DFT results

We ran r²SCAN+rVV10 on LuOBr in Pmmn and found that its calculated least direct gap is 5.00 eV.

When zircon-type EuAsO₄ is calculated with HSE06+D3, the formation energy is -2.28 eV per atom.

When BaGe in Cmcm is calculated with DFT (PBE), the formation energy is -0.62 eV per atom.

We ran DFT (r2SCAN) on MgOs2Si2 in I4/mmm and found that its calculated band gap is 0.00 eV.

When BaCoO₂ in P3₁21 (transition: Néel) is calculated with r²SCAN+U fit to orders, the Curie-Weiss temperature by the fit to orders is -302 K, the magnon bandwidth by the fit to orders is 48 meV and the magnon speed by the fit to orders is 16.3 km/s.

We ran DFT (r2SCAN) on L12 Mg₃In in Pm-3m and found that its volume is 22.2 Å³ per atom.

We ran r²SCAN with spin-orbit coupling on K₂AuAlAs₂ in P4₂/m (temperature: 300, doping: 20) and found that its conductivity mass with 10²⁰ electrons per cm³ at 300 K is 0.95 mₑ, its peak power factor with electrons at 300 K for 10 fs is 19.3 μW/(cm K²), its peak power factor with electrons at 300 K for 10 fs along the best axis is 20.6 μW/(cm K²), its conductivity mass with 10²⁰ holes per cm³ at 300 K is 1.21 mₑ, its peak power factor with holes at 300 K for 10 fs is 5.9 μW/(cm K²) and its peak power factor with holes at 300 K for 10 fs along the best axis is 11.9 μW/(cm K²).

We ran Slack's formula on r²SCAN+rVV10's elastic constants on RbPaS₃ in Pm-3m and found that its lattice thermal conductivity at 300 K by Slack's formula is 6.9 W/(m K).

When Mn₂CuBe₆ in P-3m1 is calculated with DFT (r2SCAN), the shear modulus is 136 GPa and the Young's modulus is 294 GPa.

When La4N2Te3 in Pnnm is calculated with hybrid DFT (HSE06), the calculated band gap is 1.26 eV.

When Pa2UBi in P4/mmm is calculated with DFT (r2SCAN), the volume is 25.0 Å³ per atom.

When Ba₂YCuO₅ in Cmcm is calculated with DFT (r2SCAN), the volume is 16.2 Å³ per atom.

We ran DFT (r2SCAN) on LiOsO₂(OH)₂ in Fdd2 and found that its density is 6.66 g/cm³, its energy above competing phases is 4 meV/atom and its cohesive energy is 4.55 eV/atom.

We ran r²SCAN+U on Cs₂RbMnO₄ in P2₁/m and found that its volume is 22.4 Å³ per atom.

We ran DFT (r2SCAN) on AlPO₄ in C222 and found that its electronic permittivity is 1.69, its lowest optical vibration at Γ is 19 cm⁻¹ and its highest vibration at Γ, with the longitudinal shift is 1274 cm⁻¹. In the lab, AlPO4 (P3221) shows an electronic permittivity of 2.32 (in the basal plane, optical value quoted from Weber's handbook).

When CaMg₂GaN₃ in P6₃mc is calculated with DFT (r2SCAN), the calculated least direct gap is 1.38 eV.

When NaU₂Br₆ in P-3 is calculated with r²SCAN+rVV10, the density is 6.44 g/cm³, the energy above competing phases is 100 meV/atom, the cohesive energy is 4.06 eV/atom and the states at Fermi level is 0.99 per eV per atom.

When β-HgCrO₄ is calculated with r²SCAN+rVV10, the formation energy is -1.34 eV per atom.

When Li₂HfO₃ in C2/c (compare: structure) is calculated with DFT (PBEsol), the volume in PBEsol is 9.86 Å³ per atom and the formation energy in PBEsol is -2.832 eV per atom. Experiment gives it a formation enthalpy of -1774 kJ/mol (monoclinic, 298 K).

When RaSiN₂ in Cmce is calculated with DFT (r2SCAN), the density is 7.24 g/cm³, the energy above competing phases is -150 meV/atom and the cohesive energy is 5.19 eV/atom.

We ran DFT (r2SCAN) on CdPd₃S₄ in Pm-3n and found that its density is 6.37 g/cm³, its cohesive energy is 3.58 eV/atom and its states at Fermi level is 0.07 per eV per atom.

We ran hybrid DFT (HSE06) on CuSnCl₃ in R3c and found that its calculated least direct gap is 3.54 eV.

When TlBa4Cu3O8 in I4/mmm is calculated with a study of an altermagnet's splitting in HSE06 (with r²SCAN's k-mesh correction) (remark: from a coarse k-mesh), the mean altermagnetic splitting in HSE06 is 0.092 eV.

We ran DFT (r2SCAN) on Heusler Rh₂MnSi and found that its largest atomic moment is 3.82 μB, its magnetisation is 1.11 T, its size of the spin polarisation at Fermi level is 85 % and its lead of parallel spins over the best other order is 96 meV per magnetic atom.